- WNi7 (space group P-6m2): DFT (PBEsol) (remark: without LO-TO splitting) highest-frequency Γ mode without LO–TO splitting 301 1/cm
- ScIn6GaN8 (space group P3m1): SevenNet-0+D3(BJ) (machine-learned potential) Hill shear modulus 47.35 GPa, modulus of elasticity (Hill average) 126.7 GPa, elastic stiffness c11 199.0 GPa, elastic stiffness c12 104.4 GPa, elastic stiffness c13 89.48 GPa, elastic stiffness c33 210.6 GPa
- LiH3O2 (space group C2/m): PET-OMat-S+D3(BJ) (machine-learned potential) mean atomic volume 7 A^3/atom; vs lab value: volume = 7.59 Å³/atom (diffraction)
- C10H6Se2 (space group P-1): EV93 calculated band-gap energy 2.4 eV
- Li3TaS3Te (space group R3m): MACE-MPA-0 (machine-learned potential) mean atomic volume 31 A^3/atom
- D019 Ti3Sn (space group P63/mmc), -2% biaxial strain in the (0001) plane: PET-OMAD-S (machine-learned potential) elastic strain energy 10.38 meV atom⁻¹, average in-plane stress (tensile positive) -5.373 GPa
- Cu2TiSe2Te (space group Imm2): HSE06 hybrid DFT calculated E_g (direct) 1.315 eV
- Zr5CrN6 (space group C2/m): SevenNet-0 (machine-learned potential) (remark: not the ground state) enthalpy of formation -1.4 eV per atom
- NaScPb2O6 (space group R3): DFT (PBEsol) Hill shear modulus 49.78 GPa, modulus of elasticity (Hill average) 129.9 GPa, elastic stiffness c11 191.2 GPa, elastic stiffness c12 94.74 GPa, elastic stiffness c13 70.51 GPa
- MnNiTe (space group R3m): DFT (PBEsol) enthalpy of formation -0.1 eV per atom
- Ga4Al2P3As3 (space group Pm), +1.2% strain applied along the [100] axis: DFT (PBEsol) (remark: doubtful) electron effective mass m* 0.19 mₑ
- FeCoPd4Ni10 (space group C2/m), [010] axis strained by +1%, remaining dimensions unchanged: HSE06 hybrid DFT calculated band-gap energy 0.0 eV
- Co7Pd2 (space group P-31m): EAM (force field) mean atomic volume 12 A^3/atom
- 2H-molybdenum disulphide, pressurized to 2 GPa: HSE06 hybrid DFT calculated E_g (direct) 2.154 eV
- SiSSe (space group P21/c), +2% strain applied along the [001] axis: r2SCAN+D3(BJ) mean atomic volume 25 A^3/atom
- HfTe (space group P4/nmm), under biaxial strain of +3.6% in the (001) plane, other dimensions fixed: optPBE-vdW calculated band-gap energy 0.0 eV
- CsKGe2Sb2 (space group P3m1): DFT (PBEsol) Debye temperature derived from elastic moduli 194.1 K
- Co3CuNi4 (space group Cm), -1.5% biaxial strain parallel to (001): DFT (PBEsol) calculated band-gap energy 0.0 eV
- A15 V3Sn (space group Pm-3n), -1% biaxial strain in the (111) plane: r2SCAN meta-GGA elastic strain energy 1.334 meV atom⁻¹, average in-plane stress (tensile positive) -1.000 GPa
- TaNiB (space group Cmcm), pressurized to 2 GPa: optB88-vdW density of electronic states g(E) within roughly 0.2 eV on either side of the Fermi level 0.341 states/eV per atom
- C46H54Si2 (space group P-1): vdW-DF-C09 (remark: doubtful: the cell isn't fully relaxed) mean atomic volume 9 A^3/atom; vs lab value: volume = 9.48 Å³/atom (123 K, diffraction)
- YPd2Bi (space group P4/mmm), 33% unlike-species pairs, P4/mmm ordering: SevenNet-0 (machine-learned potential) mean atomic volume 22 A^3/atom
- Cu2MnHfS4 (space group Fmm2): HSE06 hybrid DFT largest single-site spin moment (m_max) 4.451 Bohr magnetons
- Cr2ZnN (space group P63/mmc): r2SCAN meta-GGA bulk elastic modulus 148 GPa
- MgZn5O6 (space group C222), +1.6% biaxial strain in the (010) plane, other dimensions held: HSE06+D3(BJ) calculated E_g (direct) 2.690 eV
- Ba3FeSn2O9 (space group P-3m1), pressurized to 5 GPa: PBEsol+SOC (remark: doubtful: the smearing may have much effect on the result) net spin moment 0.3 Bohr magnetons per atom
- Cu5Sn4 (space group I4/mmm), on the lattice of Cu5Al4: r2SCAN meta-GGA average nearest-neighbor distance 2.445 angstrom, average of the 12 shortest interatomic distances from the Sn site 2.701 angstrom
- CuMnO2 (space group P-1): SevenNet-0 (machine-learned potential) mean atomic volume 12 A^3/atom; vs lab value: CuMnO2 (C2/m): volume = 11.38 Å³/atom (diffraction)
- SrCaMo2O8 (space group I-4): SCAN median of the energy distribution of optical transitions 8.017 eV
- AuBSe2 (space group I-42d): r2SCAN+D3(BJ)-ATM+SOC enthalpy of formation 0.1 eV per atom
- V2MoCrN4 (space group P-6m2): r2SCAN meta-GGA density of electronic states g(E) within roughly 0.2 eV on either side of the Fermi level 0.476 states/eV per atom, Hill shear modulus 243.0 GPa, modulus of elasticity (Hill average) 593.5 GPa, elastic stiffness c11 628.4 GPa, elastic stiffness c12 173.1 GPa, elastic stiffness c13 196.3 GPa
- ScTiPbN (space group P-6m2): MACE-MPA-0 (machine-learned potential) enthalpy of formation -1.1 eV per atom